Gd12Ni6In (Im-3): calculated and measured properties

Lattice constant a
- calculated, PBE+U: 9.852 Å
- lab: 9.743 Å